{"formula": "triclinic MnSO4", "sg": "P-1", "measured": "MnSO4 (Cmcm): volume 12.09 Å³/atom (diffraction)", "xc": "r2SCAN+U", "average volume per atom [Å^3/atom]": 13.2}
{"formula": "orthorhombic RhHfGe", "sg": "Pnma", "xc": "r2SCAN", "average volume per atom [Å^3/atom]": 16.3}
{"formula": "cubic Ta3AgBa4O12", "sg": "Im-3m", "xc": "r2SCAN", "average volume per atom [Å^3/atom]": 14.6}
{"formula": "tetragonal Nb5Ti2", "sg": "I4/mmm", "xc": "r2SCAN", "average volume per atom [Å^3/atom]": 17.9}
{"formula": "trigonal CdCa2Rb3F9", "sg": "P-3m1", "xc": "r2SCAN", "average volume per atom [Å^3/atom]": 17.5}
{"formula": "hexagonal InMgSc", "sg": "P-62m", "xc": "r2SCAN", "average volume per atom [Å^3/atom]": 22.8}
{"formula": "triclinic C14H14AgClN4O4", "sg": "P-1", "xc": "r2SCAN+rVV10", "average volume per atom [Å^3/atom]": 9.7}
{"formula": "tetragonal RhNiMgSc", "sg": "P4mm", "xc": "r2SCAN", "average volume per atom [Å^3/atom]": 15.2}
{"formula": "monoclinic Pt3TaMg2Sb3", "sg": "Cc", "xc": "r2SCAN", "average volume per atom [Å^3/atom]": 20.7}
{"formula": "monoclinic GaBa2Ge", "sg": "P21/m", "xc": "r2SCAN", "average volume per atom [Å^3/atom]": 34.4}
{"formula": "hexagonal Zn3RhNi2Zr3", "sg": "P-62m", "xc": "r2SCAN", "average volume per atom [Å^3/atom]": 15.8}
{"formula": "monoclinic NbON", "sg": "C2/m", "measured": "NbON (P21/c): volume 10.65 Å³/atom (diffraction)", "xc": "r2SCAN", "average volume per atom [Å^3/atom]": 13.4}
{"formula": "tetragonal Co2CrW", "sg": "P4/mmm", "xc": "r2SCAN", "average volume per atom [Å^3/atom]": 11.8}
{"formula": "ScNb3Sn2C2", "sg": "P3m1", "xc": "r2SCAN", "average volume per atom [Å^3/atom]": 16.3}
{"formula": "orthorhombic Ir3Gd2Ge5", "sg": "Ibam", "xc": "r2SCAN", "average volume per atom [Å^3/atom]": 18.1}
{"formula": "monoclinic TbNaSi2O6", "sg": "P21/c", "xc": "r2SCAN", "average volume per atom [Å^3/atom]": 13.4}
{"formula": "SrNi2Fe2O7", "sg": "I4/mmm", "xc": "r2SCAN+U", "average volume per atom [Å^3/atom]": 10.6}
{"formula": "triclinic C8H5Mn2NO8", "sg": "P-1", "xc": "r2SCAN+rVV10", "average volume per atom [Å^3/atom]": 10.0}
{"formula": "YScIr2Ge4", "sg": "Immm", "xc": "r2SCAN", "average volume per atom [Å^3/atom]": 18.2}
{"formula": "trigonal Ga2Pt2CaSr", "sg": "P-3m1", "xc": "r2SCAN", "average volume per atom [Å^3/atom]": 22.4}
{"formula": "YCmSe3", "sg": "Cmcm", "xc": "r2SCAN+rVV10", "average volume per atom [Å^3/atom]": 26.2}
{"formula": "rhombohedral TlNiB2O6", "sg": "R-3", "xc": "r2SCAN+U", "average volume per atom [Å^3/atom]": 9.9}
{"formula": "orthorhombic RbBF4", "sg": "Cmcm", "measured": "RbBF4 (Pnma): volume 15.61 Å³/atom (diffraction)", "xc": "r2SCAN", "average volume per atom [Å^3/atom]": 18.0}
{"formula": "La3Zn3Ga2", "sg": "Cmcm", "xc": "r2SCAN", "average volume per atom [Å^3/atom]": 23.7}
{"formula": "tetragonal TiScGe", "sg": "I4/mmm", "xc": "r2SCAN", "average volume per atom [Å^3/atom]": 18.7}
{"formula": "BiB2O4F", "sg": "P32", "measured": "volume 10.52 Å³/atom (diffraction)", "xc": "r2SCAN", "average volume per atom [Å^3/atom]": 10.6}
{"formula": "monoclinic V5O12", "sg": "P21/c", "xc": "r2SCAN+U", "average volume per atom [Å^3/atom]": 14.7}
{"formula": "Ca2Au3Ga2", "sg": "Cmcm", "xc": "r2SCAN", "average volume per atom [Å^3/atom]": 21.4}
{"formula": "Ru-1212 (RuCu2GdSr2O8)", "sg": "P4/mmm", "xc": "r2SCAN", "average volume per atom [Å^3/atom]": 12.2}
{"formula": "tetragonal RhNiCaAs2", "sg": "I-4m2", "xc": "r2SCAN", "average volume per atom [Å^3/atom]": 17.4}
{"formula": "cubic InRuNiMg", "sg": "F-43m", "xc": "r2SCAN", "average volume per atom [Å^3/atom]": 15.0}
{"formula": "trigonal Hg2MgTl3F9", "sg": "P-3m1", "xc": "r2SCAN", "average volume per atom [Å^3/atom]": 16.5}